Calculated properties

DFT-LDA gives ordered GeS0.25Se0.5Te0.25 (space group No. 10) (at 4.5 GPa) a volume of 20 Å^3/atom.

r2SCAN meta-GGA gives intermetallic Ba4Pd2Au (space group No. 166) a volume of 34 Å^3/atom.

HSE06 hybrid DFT predicts that manganese aluminum silicide (MnAl6Si2) (space group No. 189) has a volume of 15 Å^3/atom.

DFT (PBEsol) gives double perovskite Ba2LuRuO6 a volume of 14 Å^3/atom. In experiments on Ba2LuRuO6 (Fm-3m), the volume is 14.15 Å³/atom (diffraction).